lithium copper gallium oxide (LiCuGa2O4) [P-6m2] / r2SCAN / density 5.262 g/cm³ / mean distance to the nearest neighbour 1.850 Å / lattice constant a 2.975 Å / lattice constant c 11.28 Å / mean distance from the Li site to its 2 nearest neighbours 1.758 Å
magnesium zirconium titanium oxide (Mg2ZrTiO6) [C2/m] / r2SCAN / density 4.292 g/cm³ / mean distance to the nearest neighbour 1.978 Å / lattice constant a 9.158 Å / lattice constant b 5.549 Å / lattice constant c 5.163 Å / β of the conventional cell 123.2 °
indium germanide (In2Ge) [C2/m] / PBEsol / density 7.119 g/cm³ / mean distance to the nearest neighbour 2.902 Å / lattice constant a 11.39 Å / lattice constant b 3.725 Å / lattice constant c 7.224 Å / β of the conventional cell 113.1 °
Pb4P2IBr [P2/m] / r2SCAN / density 7.389 g/cm³ / mean distance to the nearest neighbour 3.026 Å / lattice constant a 7.402 Å / lattice constant b 4.313 Å / lattice constant c 8.126 Å / β of the conventional cell 108.0 °
In2Ga3AlNP5 [Cm] / r2SCAN / density 4.336 g/cm³ / mean distance to the nearest neighbour 2.256 Å / lattice constant a 19.93 Å / lattice constant b 3.861 Å / lattice constant c 6.683 Å / β of the conventional cell 109.0 °
Ga2S2Se [I4_1md] / r2SCAN / density 3.759 g/cm³ / mean distance to the nearest neighbour 2.302 Å / lattice constant a 6.903 Å / lattice constant c 10.48 Å / mean distance from Se to its 2 nearest neighbours 2.351 Å
Ca-Cu-Sn compound Ca2Cu3Sn [R-3m] / r2SCAN / density 5.609 g/cm³ / mean distance to the nearest neighbour 2.878 Å / lattice constant a 5.491 Å / lattice constant c 13.25 Å / mean distance from the Cu site to its 12 nearest neighbours 2.967 Å
Ta2Nb2CN [P-3m1] / r2SCAN / density 11.57 g/cm³ / mean distance to the nearest neighbour 2.181 Å / lattice constant a 3.117 Å / lattice constant c 9.791 Å / mean distance from the Nb site to its 3 nearest neighbours 2.173 Å
Ti-Pd compound TiPd7 [Fm-3m], +3% (001) biaxial strain / r2SCAN / density 10.88 g/cm³ / mean distance to the nearest neighbour 2.746 Å / shortest distance from Ti to its first shell of neighbours 2.746 Å / longest distance from Ti to its first shell of neighbours 2.843 Å / strain normal to the (001) plane -4.128 %
beryllium zinc telluride (BeZn3Te4) [P-43m] / r2SCAN / density 5.495 g/cm³ / mean distance to the nearest neighbour 2.544 Å / lattice constant a 6.002 Å / mean distance from Zn to its 4 nearest neighbours 2.638 Å / mean distance from Be to its 4 nearest neighbours 2.488 Å
Sn7S5SeTe [R3m] / PBEsol / density 5.687 g/cm³ / mean distance to the nearest neighbour 2.902 Å / lattice constant a 4.141 Å / lattice constant c 70.67 Å / mean distance from the Sn site to its 6 nearest neighbours 2.925 Å
B6AsP3Sb2 [P1] / r2SCAN / density 4.741 g/cm³ / mean distance to the nearest neighbour 2.014 Å / lattice constant a 5.887 Å / lattice constant b 5.888 Å / lattice constant c 5.897 Å / mean distance from As to its 4 nearest neighbours 2.080 Å
ordered AlAs0.75Sb0.25 [P3m1] / r2SCAN / density 3.859 g/cm³ / mean distance to the nearest neighbour 2.487 Å / lattice constant a 4.091 Å / lattice constant c 13.49 Å / mean distance from the Al site to its 4 nearest neighbours 2.515 Å
YMn2Pb2 [I4/mmm] / r2SCAN (remark: not the ground state) / density 8.412 g/cm³ / mean distance to the nearest neighbour 2.902 Å / lattice constant a 4.370 Å / lattice constant c 12.68 Å / mean distance from the Pb site to its 5 nearest neighbours 2.803 Å
Rb4HI3 [Pm-3m] / r2SCAN / density 3.137 g/cm³ / mean distance to the nearest neighbour 3.631 Å / lattice constant a 7.262 Å / mean distance from I to its 6 nearest neighbours 3.631 Å / mean distance from H to its 6 nearest neighbours 3.631 Å
zirconium tin telluride (ZrSnTe) [P4/nmm] / PBEsol / density 7.892 g/cm³ / mean distance to the nearest neighbour 2.977 Å / lattice constant a 4.045 Å / lattice constant c 8.680 Å / mean distance from the Sn site to its 8 nearest neighbours 2.960 Å; vs expt.: density 7.826 g/cm³ (tetragonal, calculated from X-ray cell), a = 4.055, c = 8.711 Å
InF3 [R-3c] / PBEsol / density 4.684 g/cm³ / mean distance to the nearest neighbour 2.073 Å / mean distance from In to its 6 nearest neighbours 2.073 Å; vs expt.: density 4.39 g/cm³ (hexagonal, 298 K)
Ga5PN3Sb [R3m] / r2SCAN / density 5.503 g/cm³ / mean distance to the nearest neighbour 2.059 Å / lattice constant a 3.283 Å / lattice constant c 52.71 Å / mean distance from the N site to its 4 nearest neighbours 1.989 Å
potassium gallium telluride (KGaTe2) [I4/mcm] / HSE06 / density 4.598 g/cm³ / mean distance to the nearest neighbour 2.867 Å / lattice constant a 8.661 Å / lattice constant c 7.011 Å / mean distance from the Te site to its 2 nearest neighbours 2.655 Å
lithium niobium telluride (Li3NbTe4) [P-43m] / r2SCAN / density 3.546 g/cm³ / mean distance to the nearest neighbour 2.692 Å / lattice constant a 6.636 Å / mean distance from the Li site to its 4 nearest neighbours 2.801 Å
Mn-Au compound MnAu4 [I4/m] / r2SCAN / density 16.43 g/cm³ / mean distance to the nearest neighbour 2.850 Å / lattice constant a 6.521 Å / lattice constant c 4.007 Å / mean distance from the Mn site to its 12 nearest neighbours 2.878 Å; vs expt.: density 16.7 g/cm³ (ordered tetragonal), a = 6.446, c = 4.04 Å (Ni4Mo type, ordered, X-ray powder diffraction)
nickel niobium vanadium oxide (NiNbVO6) [P1] / PBEsol / density 4.910 g/cm³ / mean distance to the nearest neighbour 1.803 Å / lattice constant a 3.609 Å / lattice constant b 5.027 Å / lattice constant c 6.474 Å / mean distance from the Ni site to its 4 nearest neighbours 1.975 Å
rubidium silver indium bromide (Rb2AgInBr4) [P2/m] / r2SCAN / density 4.188 g/cm³ / mean distance to the nearest neighbour 3.091 Å / lattice constant a 7.799 Å / lattice constant b 4.753 Å / lattice constant c 8.108 Å / β of the conventional cell 109.8 °
scandium aluminum silicide (ScAl2Si) [I-4m2] / r2SCAN / density 3.220 g/cm³ / mean distance to the nearest neighbour 2.749 Å / lattice constant a 3.888 Å / lattice constant c 8.668 Å / mean distance from the Sc site to its 12 nearest neighbours 2.857 Å